We ran PBEsol on MnCoCaGe2 (space group No. 119) ((001) biaxial strain, ε = +1.5%) and found that its lowest optical phonon at the zone centre (negative if imaginary) is 114.5 cm⁻¹.

When Zn2HgS2Se (space group No. 44) is calculated with PET-OMat-S (machine-learned potential), the energy of formation is -0.55 eV per atom.

When SnIrTe4 (space group No. 12) is calculated with PBEsol, the elastic Debye temperature is 185.4 K.

When BaGeN2 (space group No. 129) is calculated with SevenNet-0 (machine-learned potential), the lowest optical phonon at the zone centre (negative if imaginary) is 73.93 cm⁻¹.

When Lu2PdAg (space group P4/mmm) (+0.5% uniaxial strain along [110]) is calculated with PBEsol (remark: doubtful), the density of states within about 0.2 eV of the Fermi level is 0.561 states/eV per atom and the mean Fermi velocity is 6.630 10⁵ m/s.

In experiments on unstrained SnNa2TeO6 (P21/c), the volume is 11.35 Å³/atom (diffraction). When SnNa2TeO6 (space group No. 146) (+2% uniaxial strain parallel to [0001]) is calculated with r2SCAN+D3(BJ)-ATM, the volume is 13.1 Å³ per atom.

We ran HSE06 on Sr2PdPtSn6 (space group Amm2) and found that its density of states within about 0.4 eV of the Fermi level is 0.289 states/eV per atom and its highest zone-centre vibration of the computed cell is 194.6 cm⁻¹.

When SrCa2Te3 (space group P-3m1) is calculated with r2SCAN (remark: without LO-TO splitting), the top optical phonon is 217 cm⁻¹.

We ran LDA on CuAg2AsTe4 (space group No. 82) and found that its volume is 28.6 Å³ per atom.

We ran WC on InCdRh (space group No. 74) and found that its density of states within about 0.4 eV of the Fermi level is 0.360 states/eV per atom.

We ran SevenNet-0 (machine-learned potential) on GaY (space group No. 63) and found that its lowest optical phonon at the zone centre (negative if imaginary) is 80.13 cm⁻¹.

We ran HSE06 on BiMgCaH (space group No. 129) and found that its elastic Debye temperature is 254.3 K.

When HgCa2SSe2 (space group No. 36) is calculated with M05, the calculated smallest direct gap is 3.651 eV.

We ran r2SCAN on CdHg2MgS4 (space group Cm) and found that its hole mass (harmonic mean over directions) is 0.321 m_e.

When EuAgMgCa (space group No. 216) is calculated with r2SCAN (remark: not the ground state), the density of states within about 0.2 eV of the Fermi level is 1.067 states/eV per atom, the mean Fermi velocity is 3.794 10⁵ m/s, the spin polarisation near the Fermi level is 20.05 %, the shear modulus (Hill average) is 13.27 GPa, the Young's modulus (Hill average) is 34.65 GPa and the elastic constant C11 is 39.96 GPa.

When In3AlGeO8 (space group No. 8) is calculated with DD-r2SCANH, the calculated smallest direct gap is 4.301 eV.

When SrGeO3 (C2/c) at ambient pressure is measured, the volume is 15.91 Å³/atom (293 K, diffraction). When SrGeO3 (space group Pm-3m) (at 10 GPa) is calculated with PBEsol, the volume is 10.5 Å³ per atom.

When Li5HF4 (space group No. 166) ((0001) biaxial strain, ε = +3%) is calculated with HSE06, the calculated band gap is 6.43 eV.

We ran MACE-MPA-0 (machine-learned potential) on Sr2Sb2O2S3 (space group No. 12) (remark: without LO-TO splitting) and found that its top optical phonon is 612 cm⁻¹.

When GaAlPBi (space group No. 156) is calculated with vdW-DF3-opt2, the energy of formation is -0.14 eV per atom.

When Hf4ZnCu (space group P4/mmm) is calculated with HSE06 (remark: without LO-TO splitting), the top optical phonon is 173 cm⁻¹.

We ran PET-OMat-S (machine-learned potential) on ZnZrHfMg (space group No. 99) and found that its energy of formation is -0.11 eV per atom.

When La2S2Se (space group No. 71) is calculated with r2SCAN, the static permittivity is 13.1.

When Lu2LiO3H (space group No. 71) (at the lattice parameters of LiLa2O3H) is calculated with PBEsol, the lowest optical phonon at the zone centre (negative if imaginary) is -248.4 cm⁻¹.

When BiAlScLiO6 (space group No. 146) (+3% uniaxial strain parallel to [1-100]) is calculated with r2SCAN, the static permittivity is 15.0.

When Sn3Fe3Ru3TiHf2 (space group No. 44) is calculated with SevenNet-0 (machine-learned potential), the shear modulus (Hill average) is 22.77 GPa, the Young's modulus (Hill average) is 65.06 GPa, the Poisson's ratio (Hill average) is 0.429, the longitudinal speed of sound in a polycrystal is 4.090 km/s, the transverse speed of sound in a polycrystal is 1.446 km/s and the elastic Debye temperature is 195.6 K.

We ran LDA on NiMg3O4 (space group No. 221) (under uniaxial strain of +3% in the [110] direction, other dimensions fixed) and found that its largest spin moment on one atom is 1.111 μB.

We ran LDA+U on LaSrBa10 (space group No. 139) and found that its density of states within about 0.4 eV of the Fermi level is 1.491 states/eV per atom.

When Cu8TiZrSc2 (space group No. 139) (at the lattice parameters of Sc2ZrTiAg8) is calculated with PBEsol, the lowest optical phonon at the zone centre (negative if imaginary) is 31.95 cm⁻¹.

We ran HSE06 on MgLi5 (space group P-62m) and found that its volume is 20.5 Å³ per atom.

When CrAu2O2 (space group No. 164) ((0001) biaxial strain, ε = +1%) is calculated with PBEsol, the volume is 12.9 Å³ per atom.

When CrMo2NbO6 (space group No. 146) is calculated with r2SCAN (remark: doubtful; without LO-TO splitting), the top optical phonon is 640 cm⁻¹.